First-principles data

Q: What does PBEsol give for pyrite-type CdSe2 (temperature: 300)?
A: The maximum directional κ_lat at T = 300 K from the phonon BTE with PBEsol force constants is 1.34 W/m·K, the κl,avg (300 K, isotopically pure, BTE, PBEsol) is 1.34 W/m·K, the four-phonon scattering fraction for heat-carrying phonons at 300 K (BTE, PBEsol) is 13.1 %, the phonon mean free path at 50% cumulative lattice thermal conductivity at 300 K (BTE, PBEsol) is 19.2 nm, the lattice thermal conductivity along the a axis at 300 K from the Boltzmann transport equation with the PBEsol functional is 1.34 W/m·K and the lattice thermal conductivity along the b axis at 300 K from the Boltzmann transport equation with PBEsol is 1.34 W/m·K.

Task: estimate the PBEsol result for CdAlAsSe in R3m (temperature: 300).
Answer: maximum directional κ_lat at T = 300 K from the phonon BTE with PBEsol force constants 10.82 W/m·K, κl,avg (300 K, isotopically pure, BTE, PBEsol) 10.08 W/m·K, four-phonon scattering fraction for heat-carrying phonons at 300 K (BTE, PBEsol) 19.9 %, phonon mean free path at 50% cumulative lattice thermal conductivity at 300 K (BTE, PBEsol) 49.7 nm, lattice thermal conductivity along the a axis at 300 K from the Boltzmann transport equation with the PBEsol functional 10.82 W/m·K and lattice thermal conductivity along the b axis at 300 K from the Boltzmann transport equation with PBEsol 10.82 W/m·K

Task: estimate the PBEsol result for CsPd2O3 in R-3m (temperature: 300, grain: 20).
Answer: maximum directional κ_lat at T = 300 K from the phonon BTE with PBEsol force constants 7.62 W/m·K, κl,avg (300 K, isotopically pure, BTE, PBEsol) 6.08 W/m·K, four-phonon scattering fraction for heat-carrying phonons at 300 K (BTE, PBEsol) 9.1 %, phonon mean free path at 50% cumulative lattice thermal conductivity at 300 K (BTE, PBEsol) 14.2 nm, lattice thermal conductivity along the a axis at 300 K from the Boltzmann transport equation with the PBEsol functional 7.62 W/m·K and lattice thermal conductivity along the b axis at 300 K from the Boltzmann transport equation with PBEsol 7.62 W/m·K

Task: estimate the PBEsol result for Li2MgSiS4 in Pmn21, orthorhombic (temperature: 300).
Answer: maximum directional κ_lat at T = 300 K from the phonon BTE with PBEsol force constants 8.61 W/m·K, κl,avg (300 K, isotopically pure, BTE, PBEsol) 7.39 W/m·K, four-phonon scattering fraction for heat-carrying phonons at 300 K (BTE, PBEsol) 13.6 %, phonon mean free path at 50% cumulative lattice thermal conductivity at 300 K (BTE, PBEsol) 68.4 nm, lattice thermal conductivity along the a axis at 300 K from the Boltzmann transport equation with the PBEsol functional 8.60 W/m·K and lattice thermal conductivity along the b axis at 300 K from the Boltzmann transport equation with PBEsol 4.63 W/m·K

Q: What does PBEsol give for zincblende MgTe (temperature: 300)?
A: The maximum directional κ_lat at T = 300 K from the phonon BTE with PBEsol force constants is 10.73 W/m·K, the κl,avg (300 K, isotopically pure, BTE, PBEsol) is 11.07 W/m·K, the four-phonon scattering fraction for heat-carrying phonons at 300 K (BTE, PBEsol) is 20.8 %, the phonon mean free path at 50% cumulative lattice thermal conductivity at 300 K (BTE, PBEsol) is 174.0 nm, the lattice thermal conductivity along the a axis at 300 K from the Boltzmann transport equation with the PBEsol functional is 10.73 W/m·K and the lattice thermal conductivity along the b axis at 300 K from the Boltzmann transport equation with PBEsol is 10.73 W/m·K.

Task: estimate the PBEsol result for GdScO3 in Pnma (temperature: 300, grain: 20) (remark: without scattering by spins).
Answer: maximum directional κ_lat at T = 300 K from the phonon BTE with PBEsol force constants 3.48 W/m·K, κl,avg (300 K, isotopically pure, BTE, PBEsol) 3.36 W/m·K, lattice thermal conductivity along the a axis at 300 K from the Boltzmann transport equation with the PBEsol functional 3.32 W/m·K, lattice thermal conductivity along the b axis at 300 K from the Boltzmann transport equation with PBEsol 3.19 W/m·K and phonon contribution to the thermal conductivity along c at 300 K (Peierls–Boltzmann equation, GGA-PBEsol) 3.48 W/m·K
In the lab, GdScO3 (Pnma) shows a thermal conductivity of 3.5 W/(m K) (350 K, 3-omega).

Q: What does PBEsol give for LaY3S6 in P21/m (temperature: 300)?
A: The maximum directional κ_lat at T = 300 K from the phonon BTE with PBEsol force constants is 4.84 W/m·K, the κl,avg (300 K, isotopically pure, BTE, PBEsol) is 3.67 W/m·K, the four-phonon scattering fraction for heat-carrying phonons at 300 K (BTE, PBEsol) is 3.9 %, the phonon mean free path at 50% cumulative lattice thermal conductivity at 300 K (BTE, PBEsol) is 39.0 nm, the lattice thermal conductivity along the a axis at 300 K from the Boltzmann transport equation with the PBEsol functional is 2.72 W/m·K and the lattice thermal conductivity along the b axis at 300 K from the Boltzmann transport equation with PBEsol is 4.84 W/m·K.

Task: estimate the PBEsol result for TiSn4O10 in P-421m, tetragonal (temperature: 300).
Answer: maximum directional κ_lat at T = 300 K from the phonon BTE with PBEsol force constants 6.43 W/m·K, κl,avg (300 K, isotopically pure, BTE, PBEsol) 6.14 W/m·K, four-phonon scattering fraction for heat-carrying phonons at 300 K (BTE, PBEsol) 16.0 %, phonon mean free path at 50% cumulative lattice thermal conductivity at 300 K (BTE, PBEsol) 18.0 nm, lattice thermal conductivity along the a axis at 300 K from the Boltzmann transport equation with the PBEsol functional 6.43 W/m·K and lattice thermal conductivity along the b axis at 300 K from the Boltzmann transport equation with PBEsol 6.43 W/m·K

Task: estimate the PBEsol result for MgZrO3 in R-3, rhombohedral (temperature: 300).
Answer: maximum directional κ_lat at T = 300 K from the phonon BTE with PBEsol force constants 8.66 W/m·K, κl,avg (300 K, isotopically pure, BTE, PBEsol) 8.52 W/m·K, four-phonon scattering fraction for heat-carrying phonons at 300 K (BTE, PBEsol) 4.9 %, phonon mean free path at 50% cumulative lattice thermal conductivity at 300 K (BTE, PBEsol) 58.6 nm, lattice thermal conductivity along the a axis at 300 K from the Boltzmann transport equation with the PBEsol functional 8.27 W/m·K and lattice thermal conductivity along the b axis at 300 K from the Boltzmann transport equation with PBEsol 8.27 W/m·K

Task: estimate the PBEsol result for Sr4Ti3O10 in I4/mmm, tetragonal (temperature: 300).
Answer: maximum directional κ_lat at T = 300 K from the phonon BTE with PBEsol force constants 4.19 W/m·K, κl,avg (300 K, isotopically pure, BTE, PBEsol) 3.38 W/m·K, four-phonon scattering fraction for heat-carrying phonons at 300 K (BTE, PBEsol) 17.4 %, phonon mean free path at 50% cumulative lattice thermal conductivity at 300 K (BTE, PBEsol) 1.7 nm, lattice thermal conductivity along the a axis at 300 K from the Boltzmann transport equation with the PBEsol functional 1.75 W/m·K and lattice thermal conductivity along the b axis at 300 K from the Boltzmann transport equation with PBEsol 4.19 W/m·K

Q: What does PBEsol give for zircon-type HfSiO4 (temperature: 300)?
A: The maximum directional κ_lat at T = 300 K from the phonon BTE with PBEsol force constants is 20.92 W/m·K, the κl,avg (300 K, isotopically pure, BTE, PBEsol) is 19.59 W/m·K, the four-phonon scattering fraction for heat-carrying phonons at 300 K (BTE, PBEsol) is 3.5 %, the phonon mean free path at 50% cumulative lattice thermal conductivity at 300 K (BTE, PBEsol) is 87.6 nm, the lattice thermal conductivity along the a axis at 300 K from the Boltzmann transport equation with the PBEsol functional is 18.75 W/m·K and the lattice thermal conductivity along the b axis at 300 K from the Boltzmann transport equation with PBEsol is 18.75 W/m·K.
Measurements on it find a thermal conductivity of 11 W/(m K) (polycrystal, 295 K).

Task: estimate the PBEsol result for Rb2HgSnTe4 in I-42m, tetragonal (temperature: 300).
Answer: maximum directional κ_lat at T = 300 K from the phonon BTE with PBEsol force constants 0.83 W/m·K, κl,avg (300 K, isotopically pure, BTE, PBEsol) 0.55 W/m·K, four-phonon scattering fraction for heat-carrying phonons at 300 K (BTE, PBEsol) 14.8 %, phonon mean free path at 50% cumulative lattice thermal conductivity at 300 K (BTE, PBEsol) 8.6 nm, lattice thermal conductivity along the a axis at 300 K from the Boltzmann transport equation with the PBEsol functional 0.41 W/m·K and lattice thermal conductivity along the b axis at 300 K from the Boltzmann transport equation with PBEsol 0.41 W/m·K

Q: What does PBEsol give for grossite (CaAl4O7) (temperature: 300)?
A: The maximum directional κ_lat at T = 300 K from the phonon BTE with PBEsol force constants is 7.52 W/m·K, the κl,avg (300 K, isotopically pure, BTE, PBEsol) is 5.62 W/m·K, the four-phonon scattering fraction for heat-carrying phonons at 300 K (BTE, PBEsol) is 9.6 %, the phonon mean free path at 50% cumulative lattice thermal conductivity at 300 K (BTE, PBEsol) is 18.1 nm, the lattice thermal conductivity along the a axis at 300 K from the Boltzmann transport equation with the PBEsol functional is 5.15 W/m·K and the lattice thermal conductivity along the b axis at 300 K from the Boltzmann transport equation with PBEsol is 4.20 W/m·K.

Task: estimate the PBEsol result for Cu3TaTe2Se2 in Cmm2 (temperature: 300).
Answer: maximum directional κ_lat at T = 300 K from the phonon BTE with PBEsol force constants 4.89 W/m·K, κl,avg (300 K, isotopically pure, BTE, PBEsol) 4.71 W/m·K, four-phonon scattering fraction for heat-carrying phonons at 300 K (BTE, PBEsol) 7.7 %, phonon mean free path at 50% cumulative lattice thermal conductivity at 300 K (BTE, PBEsol) 80.5 nm, lattice thermal conductivity along the a axis at 300 K from the Boltzmann transport equation with the PBEsol functional 4.89 W/m·K and lattice thermal conductivity along the b axis at 300 K from the Boltzmann transport equation with PBEsol 4.71 W/m·K

Q: What does PBEsol give for Cu3MgV4O14 in P1 (temperature: 300) (remark: without scattering by spins)?
A: The maximum directional κ_lat at T = 300 K from the phonon BTE with PBEsol force constants is 1.90 W/m·K, the κl,avg (300 K, isotopically pure, BTE, PBEsol) is 1.55 W/m·K, the lattice thermal conductivity along the a axis at 300 K from the Boltzmann transport equation with the PBEsol functional is 1.52 W/m·K, the lattice thermal conductivity along the b axis at 300 K from the Boltzmann transport equation with PBEsol is 1.45 W/m·K and the phonon contribution to the thermal conductivity along c at 300 K (Peierls–Boltzmann equation, GGA-PBEsol) is 1.87 W/m·K.

Q: What does PBEsol give for W3TeO12 in P1, triclinic (temperature: 300)?
A: The maximum directional κ_lat at T = 300 K from the phonon BTE with PBEsol force constants is 9.91 W/m·K, the κl,avg (300 K, isotopically pure, BTE, PBEsol) is 9.03 W/m·K, the four-phonon scattering fraction for heat-carrying phonons at 300 K (BTE, PBEsol) is 5.5 %, the phonon mean free path at 50% cumulative lattice thermal conductivity at 300 K (BTE, PBEsol) is 22.2 nm, the lattice thermal conductivity along the a axis at 300 K from the Boltzmann transport equation with the PBEsol functional is 8.81 W/m·K and the lattice thermal conductivity along the b axis at 300 K from the Boltzmann transport equation with PBEsol is 9.67 W/m·K.